Calculated properties

1. monoclinic ZrO₂(111̄) deposited on orthorhombic Ag₃PS₄(100): r2SCAN+rVV10 interfacial work of separation 0.687 J m-2, minimum atom–atom distance between film and substrate 2.17 angstrom, interface dipole potential 0.533 eV
2. P4/mmm TaRu(101) on Fm-3m TiC(100): r2SCAN+rVV10 interfacial work of separation 3.92 J m-2, minimum atom–atom distance between film and substrate 2.12 angstrom, ΔΦ (TaRu relative to TiC) 0.104 eV
3. rhombohedral Ge₄As₂Te₇(0001)/rhombohedral Bi₂Se₃(0001) junction: r2SCAN+rVV10 with HSE06 band edges ΔE_v (Ge₄As₂Te₇ relative to Bi₂Se₃) 1.16 eV
4. monoclinic MgV₂O₆(201)/hexagonal MoTe₂(0001) junction: r2SCAN+rVV10 with HSE06 band edges ΔE_v (MgV₂O₆ relative to MoTe₂) -3.12 eV, ΔE_c (MgV₂O₆ relative to MoTe₂) -0.349 eV
5. tetragonal Ba₂SnO₄(001) deposited on cubic InP(100): r2SCAN+rVV10 interfacial work of separation 0.942 J m-2, minimum atom–atom distance between film and substrate 2.17 angstrom, interface dipole potential -2.20 eV
6. monoclinic SrSiO₃(111̄)/NaCl-type TbN(100) junction: r2SCAN+rVV10 with HSE06 band edges (remark: 4f levels left out) ΔE_v (SrSiO₃ relative to TbN) -4.11 eV, ΔE_c (SrSiO₃ relative to TbN) 1.62 eV
7. YSi on a CdZnTe₂(110) substrate: r2SCAN meta-GGA specific interface energy γ_i -0.0316 J m-2
8. GaS on PtO2: HSE06 with r2SCAN's spin-orbit shift calculated bandgap of PtO₂ 3.43 eV, calculated bandgap of GaS 3.30 eV
9. bilayer with BN on top of GaS: r2SCAN+rVV10 E_b 15.2 meV/Å^2, d_int 3.41 angstrom, interface dipole energy -0.127 eV
10. junction between GaN and In₀.₁₈₇₅Ga₀.₈₁₂₅N on ZnO(0001): HSE06+SOC ΔE_c (In₀.₁₈₇₅Ga₀.₈₁₂₅N relative to GaN) -0.457 eV, calculated bandgap of GaN 3.04 eV
11. HfS₂ monolayer/Sc(0001) interface: r2SCAN+rVV10 with HSE06 band edges (remark: the sheet didn't stay whole; this method failed a lab check: a barrier's change between two contacts, against spectra) n-type Schottky barrier 0.369 eV, p-type Schottky barrier 1.68 eV
12. monoclinic Zn₃Se₂S [Cc]: HSE06 hybrid DFT calculated min. direct gap 2.68 eV, calculated E_g^SOC 2.58 eV
13. palmierite-type Ba₃P₂O₈(0001)/hexagonal WSe₂(0001) junction: r2SCAN+rVV10 with HSE06 band edges ΔE_v (Ba₃P₂O₈ relative to WSe₂) -0.723 eV, ΔE_c (Ba₃P₂O₈ relative to WSe₂) 4.92 eV
14. cubic CdS(110) deposited on monoclinic HgCdO₂(111̄): r2SCAN+rVV10 interfacial work of separation 0.607 J m-2, minimum atom–atom distance between film and substrate 2.28 angstrom, interface dipole potential 0.569 eV
15. zinc-blende BN(110)/bixbyite Ho₂O₃(110) junction: r2SCAN+rVV10 with HSE06 band edges (remark: 4f levels left out) ΔE_v (BN relative to Ho₂O₃) 1.11 eV, ΔE_c (BN relative to Ho₂O₃) 1.36 eV
16. Fm-3m Al(111) on I-42d CuInTe2(110): r2SCAN+rVV10 minimum atom–atom distance between film and substrate 2.47 angstrom, interface dipole potential -0.349 eV
17. copper containing dissolved germanium at 700 kelvin: r2SCAN meta-GGA free energy change per solute atom on segregation from the bulk to grain boundaries -0.383 eV, segregation energy at the most favourable site -0.565 eV, solute-induced volume change ΔV per solute atom 3.68 Å³
18. Pn-3m Ag2O(110) on Pm-3m SrTiO3(110): r2SCAN+rVV10 interfacial work of separation 0.978 J m-2, minimum atom–atom distance between film and substrate 2.21 angstrom, interface dipole potential -0.325 eV
19. rock-salt BaO: DD-r2SCANH with spin-orbit coupling calculated E_g 4.29 eV [experimental value: band gap 4.0 eV (rocksalt)]
20. SiC(110) (F4̄3m)/cubic ScN(100) junction: r2SCAN+rVV10 with HSE06 band edges ΔE_v (SiC relative to ScN) -0.817 eV, ΔE_c (SiC relative to ScN) 0.483 eV
21. R-3m AgScO2(01-12) on P63mc BeO(11-20): r2SCAN+rVV10 interfacial work of separation 1.77 J m-2, minimum atom–atom distance between film and substrate 1.62 angstrom, interface dipole potential -0.842 eV
22. orthorhombic ZnMg₂O₃(001) [Immm]: r2SCAN meta-GGA surface formation energy 1.01 J m-2
23. 2H-ZnSe: r2SCAN meta-GGA total magnetic moment per atom 0.00 μB/atom
24. trigonal BaMg₂Bi₂(0001) deposited on cubic Ge(111): r2SCAN+rVV10 interfacial work of separation 1.17 J m-2, minimum atom–atom distance between film and substrate 2.67 angstrom, interface dipole potential -1.50 eV
25. bilayer with ZrNBr on top of GaS: HSE06 with r2SCAN's spin-orbit shift calculated bandgap of GaS 3.30 eV, calculated bandgap of ZrNBr 2.58 eV
26. trigonal MgCl₂(0001)/tetragonal La₂O₂Te(101) junction: r2SCAN+rVV10 with HSE06 band edges ΔE_v (MgCl₂ relative to La₂O₂Te) -5.97 eV, ΔE_c (MgCl₂ relative to La₂O₂Te) -1.58 eV
27. monoclinic TiS₃ [P2₁/m]: HSE06 hybrid DFT calculated min. direct gap 1.10 eV [experimental value: band gap 1.07 eV (optical absorption)]
28. monoclinic YTaO₄(111̄)/monoclinic HfO₂(111̄) junction: r2SCAN+rVV10 with HSE06 band edges ΔE_v (YTaO₄ relative to HfO₂) -0.442 eV, ΔE_c (YTaO₄ relative to HfO₂) -0.475 eV
29. R-3m RbTmS2(0001) on R-3m Bi2Se3(0001): r2SCAN+rVV10 with HSE06 band edges (remark: 4f levels left out) ΔE_v (RbTmS₂ relative to Bi₂Se₃) 0.864 eV, ΔE_c (RbTmS₂ relative to Bi₂Se₃) 3.83 eV
30. Pnma BaCu2Se2(001) on Pnma YF3(010): r2SCAN+rVV10 with HSE06 band edges ΔE_v (BaCu₂Se₂ relative to YF₃) 6.98 eV, ΔE_c (BaCu₂Se₂ relative to YF₃) -1.64 eV
31. Pnma TiB(101) on Cmcm DyCl3(001): r2SCAN+rVV10 with HSE06 band edges (remark: this method failed a lab check: a barrier's change between two metals on one substrate; 4f levels left out) n-type Schottky barrier 0.268 eV, p-type Schottky barrier 4.52 eV
32. cubic YB₆(111) deposited on hexagonal Hf(0001), fit 2: r2SCAN+rVV10 interfacial work of separation 3.73 J m-2, minimum atom–atom distance between film and substrate 2.37 angstrom, ΔΦ (YB₆ relative to Hf) -0.204 eV